Compound, Space group, System, Method, Remark, Result, experiment
Nb2WMoS8, P-6m2, +1% uniaxial strain along [11-20], rev-vdW-DF2, -, unit-cell parameter a 3.245 Å; unit-cell parameter c 24.40 Å; crystal density 5.354 g/cc; mean nearest-neighbour distance 2.441 Å; smallest first-neighbour distance of molybdenum 2.422 Å; longest Mo–X distance (X = first-shell neighbor) 2.432 Å, -
S, #154, -, PET-OMAD-S+D3(BJ) (machine-learned potential), without LO-TO splitting, highest phonon wavenumber at q = 0 (without LO–TO splitting) 491 cm⁻¹, "S (Fddd): highest zone-centre phonon = 477 cm⁻¹ (the highest of the modes with A_g symmetry, below 20 K, by vibrational spectroscopy)"
Ga, #64, -, GGA-PBE, -, unit-cell parameter a 4.627 Å; b 7.758 Å; unit-cell parameter c 4.576 Å; crystal density 5.639 g/cc; mean nearest-neighbour distance 2.541 Å; shortest interatomic distance involving Ga 2.541 Å, "a = 4.521, b = 7.662, c = 4.527 Å (293 K, on the paper's own axes), density = 5.9 g/cm³ (298 K, rounded value)"
B1 CdTe, -, -, GGA-PBE, -, average DOS within approximately ±0.2 eV of the Fermi level 0.435 states/eV per atom; mean Fermi speed 5.407 10⁵ m/s, -
ordered GaSe0.5S0.5, #156, uniaxial strain ε = +2% along [1-100], SevenNet-0+D3(BJ) (machine-learned potential), -, average volume per atom 23.2 Å3/atom, -
TaNbCN, #8, uniaxial strain ε = -1.2% along [010], GGA-PBEsol, -, "average DOS within approximately ±0.4 eV of the Fermi level 0.381 states/eV per atom; strain energy per atom 2.516 meV per atom; σ (uniaxial, tension positive) -6.180 GPa", -
Ruddlesden-Popper Sr2MnO4, -, P = 6 GPa, GGA-PBE, -, maximum local spin moment 2.600 Bohr magnetons, "Sr2MnO4 (K2NiF4 type, I4/mmm) at ambient pressure: ordered moment = 2.42 μB (for Mn, along c, neutron diffraction)"
BaSnHf2O6, P4/mmm, -, GGA-PBE, -, "crystal density 8.140 g/cc; mean nearest-neighbour distance 2.249 Å; unit-cell parameter a 4.167 Å; unit-cell parameter c 8.329 Å; ⟨d_NN⟩ (Sn site, 12-fold coordination) 2.939 Å", -
tetrataenite (NiFe), -, P = 5 GPa, GGA-PBE, -, average volume per atom 11.1 Å3/atom, NiFe (P4/mmm) at ambient pressure: volume = 11.49 Å³/atom (diffraction)
Fe5Pd4Pt, #123, -, GGA-PBEsol, -, calculated electronic band gap 0.00 eV, -
ordered Ti0.5Hf0.5Si, #47, -, RPBE, doubtful: it includes the strain energy of another functional's geometry, ΔE_f -0.41 eV atom⁻¹, -
CuRh2N2Cl2, #160, "(11-20) biaxial strain, ε = +1.5%", GGA-PBEsol, -, average DOS within approximately ±0.4 eV of the Fermi level 0.449 states/eV per atom; strain energy per atom 3.746 meV per atom; mean in-plane stress σ_∥ (positive = tensile) 2.951 GPa, -
WC-type ZrS, P-6m2, -, GGA-PBEsol, without LO-TO splitting, highest phonon wavenumber at q = 0 (without LO–TO splitting) 330 cm⁻¹, -
4H-SiC, P63mc, -, GGA-PBE, -, electron band mass 0.36 m0, "electron mass = 0.36 m_e (4H, 300 K)"
SnSi2O6, #21, P = 10 GPa, GGA-PBE, -, average volume per atom 13.9 Å3/atom, -
ZrPtS4, P2/m, "-4.5% biaxial strain in the (100) plane, other dimensions held", PBE+D3(BJ), -, strain energy per atom 42.81 meV per atom; mean in-plane stress σ_∥ (positive = tensile) -8.463 GPa, -
BaYAs, #139, -, SCAN, doubtful: it includes the strain energy of another functional's geometry, ΔE_f -0.79 eV atom⁻¹, -
MnI2, -, 2D sheet, GGA-PBE, -, E_vac − E_VBM 5.50 eV, -
In2Ga2As3F3, #146, -, LDA, -, ΔE_f -0.87 eV atom⁻¹, -
RbMnSb, #129, -, PET-OMat-S (machine-learned potential), -, Hill-averaged shear modulus G_H 10.97 GPa; Hill Young's modulus E_H 26.99 GPa; ν (Hill average) 0.230; polycrystalline longitudinal elastic wave velocity v_l 2.683 km s⁻¹; polycrystalline transverse sound velocity 1.589 km s⁻¹; elastic Debye temperature θ_D 162.7 K, -
FePdNi, #44, -, BLYP, -, average DOS within approximately ±0.2 eV of the Fermi level 0.727 states/eV per atom; mean Fermi speed 3.532 10⁵ m/s; spin polarisation of the electronic states near the Fermi level -60.31 %; maximum local spin moment 2.975 Bohr magnetons, -
Ba2YGaS5, #36, "(010) biaxial strain, ε = -1%", GGA-PBEsol, -, strain energy per atom 1.203 meV per atom; mean in-plane stress σ_∥ (positive = tensile) -0.747 GPa, -
Ga2PAs, P-4m2, -, GFN1-xTB (tight binding), -, average volume per atom 23.2 Å3/atom, -
Ag2LiScCl6, #225, P = 3 GPa, HSE, -, calculated electronic band gap 3.08 eV, -
Li3N, #191, "(10-10) biaxial strain, ε = +1.5%", PBE0, -, calculated minimum direct energy gap 2.820 eV, -
MnGa2Se4, #121, "-2.4% biaxial strain in (001), no Poisson relaxation", GGA-PBE, -, magnetic moment 0.00 μB/atom, -
AgAu5Sn2, #6, -, LDA, doubtful, unit-cell parameter a 5.278 Å; b 4.700 Å; unit-cell parameter c 5.846 Å; conventional unit-cell parameter β 93.60 degrees, -
Ge2Sc2S2Te3, Cm, at 1.5 GPa, GGA-PBE, -, electron band mass 0.54 m0, -
Hf2ZrS6, #164, -, HSE06@PBE, -, calculated minimum direct energy gap 2.729 eV, -
Ti2NbMoO8, Pm, -, GGA-PBEsol, doubtful, magnetic moment 0.09 μB/atom, -
ordered In0.75Al0.25P, #156, -, HSE03, -, calculated electronic band gap 1.56 eV, "In0.75Al0.25P (alloy, P63mc): band gap = 2.05 eV (nanostructure, 300 K, cathodoluminescence)"
perovskite YCrO3, -, "(001) biaxial strain, ε = -1.5%", GGA-PBEsol, not the ground state, average volume per atom 10.6 Å3/atom, -